Task: estimate the DFT-r2SCAN result for ZnAu2O4 (Fddd).
Answer: energy above competing phases 113 meV/atom

Task: estimate the DFT-HSE06 result for Mg2CrV6O12 (Cc).
Answer: magnetic moment 0.00 μB per atom

Q: What does DFT-r2SCAN give for Zr2OsIrSb2 (P-4m2)?
A: The density is 10.53 g/cm³, the cohesive energy is 6.08 eV/atom and the states at Fermi level is 0.921 per eV per atom.

Q: What does r²SCANh give for Rb3La2AuS4 (P2_1/c)?
A: The calculated least direct gap is 1.82 eV, the calculated band gap with spin-orbit coupling is 1.78 eV, the density is 4.40 g/cm³ and the energy above competing phases is 27 meV/atom.

Task: estimate the DFT-r2SCAN result for TiV2Mn2 (I4/mmm).
Answer: formation energy -0.14 eV per atom

Task: estimate the DFT-r2SCAN result for Ag5Al (11-21) (P-62m).
Answer: surface energy 1.03 J/m²

Q: What does DFT-PBEsol give for Ta5Rh29Pt6 (P-6m2)?
A: The magnetic moment is 0.00 μB per atom.

Q: What does DFT-r2SCAN give for Ni7CoOSe15 (P1)?
A: The bulk modulus is 79 GPa.

Q: What does DFT-r2SCAN give for CsTh2As2P (P-3m1)?
A: The calculated least direct gap is 1.00 eV.

Task: estimate the r²SCAN+rVV10 result for Pd2S3 (Pmmn).
Answer: formation energy -0.31 eV per atom

Q: What does DFT-r2SCAN give for Zr4Te8F (P3m1)?
A: The magnetic moment is 0.00 μB per atom.

Task: estimate the r²SCAN+rVV10 result for GdSc22AlTe12S24 (010) (Pmm2).
Answer: surface energy 0.48 J/m²

Task: estimate the r²SCAN+rVV10 result for zircon-type LuVO4 (I41/amd).
Answer: bulk modulus 156 GPa
Experimentally, it has a bulk modulus of 147 GPa (powder, high-pressure X-ray diffraction in methanol-ethanol).

Task: estimate the RPBE result for the (001) surface of Li2Zr9C6O6 (C2/m) (slab: large).
Answer: adsorption energy of H by RPBE 0.75 eV

Q: What does DFT-HSE06 give for Li2MgGeSe4 (I-42m)?
A: The calculated band gap is 2.77 eV.

Q: What does DFT-r2SCAN give for LiAgZn14 (Amm2)?
A: The density is 7.51 g/cm³, the energy above competing phases is 36 meV/atom, the cohesive energy is 1.60 eV/atom and the states at Fermi level is 0.19 per eV per atom.

Task: estimate the r²SCAN+rVV10 result for CsSc2Sb2 (I4/mmm).
Answer: formation energy -0.88 eV per atom

Q: What does r²SCAN+rVV10 give for a neutral indium-site vacancy (VIn) in InGaAs2 (P-42c) (remark: unsure)?
A: The change of the net moment by a vacancy is 0.00 μB.

Task: estimate the r²SCAN+rVV10 result for TaSi38BC40 (Pmm2).
Answer: formation energy -0.28 eV per atom

Task: estimate the DFT-r2SCAN result for LaPtGa6 (102) (P4/mmm).
Answer: work function 4.37 eV

Task: estimate the DFT-HSE06 result for cubic magnesium peroxide.
Answer: calculated least direct gap 6.48 eV
In the lab, MgO2 (Pa-3) shows an optical gap of 4.41 eV (nanostructure, UV-Vis absorption).

Task: estimate the DFT-r2SCAN result for barium tetrafluorostannate (P4/nmm).
Answer: volume 17.4 Å³ per atom

Task: estimate the r²SCAN+rVV10 result for Ca15GeSe6S10 (Im-3m).
Answer: density 3.21 g/cm³, energy above competing phases 22 meV/atom and cohesive energy 4.91 eV/atom

Q: What does r²SCAN+rVV10 give for ScIrO4 (P2_1/c)?
A: The density is 7.53 g/cm³, the energy above competing phases is 29 meV/atom and the cohesive energy is 5.97 eV/atom.

Task: estimate the DFT-r2SCAN result for CaAu2HfO4 (C2/c).
Answer: shear modulus 35 GPa and Young's modulus 96 GPa

Q: What does RPBE give for the (001) surface of PdCu4AgAu6 (Pmmm) (slab: large)?
A: The adsorption energy of O by RPBE is 2.33 eV, the adsorption energy of OOH by RPBE is 4.22 eV and the adsorption energy of O less that of OOH by RPBE is -1.89 eV.

Q: What does r²SCAN+rVV10 give for Zn11SnTe8Se4 (P1)?
A: The density is 5.60 g/cm³.

Q: What does DFT-HSE06 give for Ge7SiO16 (P2)?
A: The calculated band gap is 5.63 eV.

Q: What does DFT-r2SCAN give for a neutral oxygen-site vacancy (VO) in Cu4Mo5O17 (P-1)?
A: The change of the net moment by a vacancy is 0.00 μB.

Q: What does r²SCAN+rVV10 give for Ba2BS6 (P2_1/c)?
A: The formation energy is -1.32 eV per atom.

Q: What does r²SCAN+rVV10 give for GdSnI8O23F (P1)?
A: The formation energy is -0.76 eV per atom.

Task: estimate the DFT-r2SCAN result for Ti3C (Immm).
Answer: density 4.42 g/cm³, energy above competing phases 79 meV/atom, cohesive energy 5.89 eV/atom and states at Fermi level 0.90 per eV per atom